According to DFT-HSE06, ZnTaN2 (P4/mmm) has an average DOS within approximately ±0.2 eV of the Fermi level of 0.162 states/eV per atom and a Fermi velocity averaged over the Fermi surface of 9.856 10⁵ m/s.
At the DFT (LDA) level, InSb-I (+2% [110] uniaxial strain) shows an energy difference ΔE with respect to the unstrained lattice of 2.316 meV/atom and an axial stress under uniaxial loading (tensile positive) of 1.140 GPa.
According to r²SCAN+rVV10, VSnS₃Te (P3m1, no. 156) has an E_f of -0.58 eV atom⁻¹.
According to PET-OMAD-S (machine-learned potential), Sr₂PtZn (R3m, no. 160) has a bulk modulus B of 32 GPa.
At the DFT-PBEsol level, In₃Al₂As₅ (R3m, no. 160) (+4.5% [0001] uniaxial strain, lateral dimensions fixed) shows an energy difference ΔE with respect to the unstrained lattice of 18.23 meV/atom and an axial stress under uniaxial loading (tensile positive) of 4.844 GPa.
At the DFT-HSE06 level, RhCu2In (Cmmm) shows an average DOS within approximately ±0.4 eV of the Fermi level of 0.192 states/eV per atom.
According to DFT-PBEsol, TiNbAu (P4/nmm) (+0.8% uniaxial strain along [100]) has an average DOS within approximately ±0.2 eV of the Fermi level of 0.907 states/eV per atom, an energy difference ΔE with respect to the unstrained lattice of 0.370 meV/atom and an axial stress under uniaxial loading (tensile positive) of 1.002 GPa.
According to DFT-HSE06, MoAs₂ (Fd3̄m, no. 227) has a lowest ω_opt(Γ) (< 0 if imaginary) of -81.18 cm-1.
At the r²SCAN+SOC level, BaPt₃B₂ (P6/mmm, no. 191) shows an E_f of -0.40 eV atom⁻¹.
At the DFT-HSE06 level, Ir6Zn3AlGa2 (Immm) shows an E_f of -0.60 eV atom⁻¹.
According to MACE-MPA-0+D3(BJ) (machine-learned potential), Ca₂CdZnTe₂Se₂ (Pmm2, no. 25) has an average volume per atom of 33.3 Å³ per atom.
According to DFT-r2SCAN, NiAu₅Sn₆ (R3̄, no. 148) has an E_f of -0.13 eV atom⁻¹.
At the r²SCAN+SOC level, BaPdSn2 (R-3m) shows an average DOS within approximately ±0.2 eV of the Fermi level of 0.356 states/eV per atom and a Fermi velocity averaged over the Fermi surface of 6.457 10⁵ m/s.
According to HSE03, Ti₂Sn₃S₄Se₆ (P3m1, no. 156) has a calculated VBM–CBM gap of 0.34 eV.
At the PET-OMAD-S (machine-learned potential) level, CaZnPtGe₂ (I4̄m2, no. 119) shows a lowest ω_opt(Γ) (< 0 if imaginary) of 35.69 cm-1.
According to DFT-HSE06, FrCsRhF₅ (Pmmm, no. 47) has an E_f of -2.40 eV atom⁻¹.
According to PET-MAD-S 1.6 (machine-learned potential), Ir4PdAuZn6 (I4/mmm) (+1% uniaxial strain along [001]) has a lowest ω_opt(Γ) (< 0 if imaginary) of 54.88 cm-1.
According to DFT (LDA), Y2Sc2InN5 (Immm) has a calculated min. direct gap of 0.633 eV.
At the DFT-PBEsol level, Be₄CdTe₅ (I4̄m2, no. 119) (-0.8% [001] uniaxial strain) shows a calculated VBM–CBM gap of 1.61 eV.
According to DFT-PBEsol, CaV₂O₆ (C2/m, no. 12) has a bulk modulus B of 28 GPa. In the lab, CaV2O6 (C2/m) shows a bulk modulus of 49.1 GPa (powder, high-pressure synchrotron X-ray diffraction).
At the DFT-HSE06 level, white tin (Sn) (+3% [110] uniaxial strain) shows a calculated VBM–CBM gap of 0.00 eV. In experiments on unstrained Sn (I41/amd), the band gap is 0 eV (a metal, no gap).
At the DFT-r2SCAN level, MgZrTiO5 (Cmc21) (at 4 GPa) shows a static k value of 18.5.
At the DFT-PBEsol level, Cd₄S₃Te (Cm, no. 8) (-1.5% [100] uniaxial strain) shows an average volume per atom of 26.7 Å³ per atom.
According to rev-vdW-DF2, Mg₂Pb₄S₃Se₃ (Cm, no. 8) (remark: doubtful: it includes the strain energy of another functional's geometry) has an E_f of -0.83 eV atom⁻¹.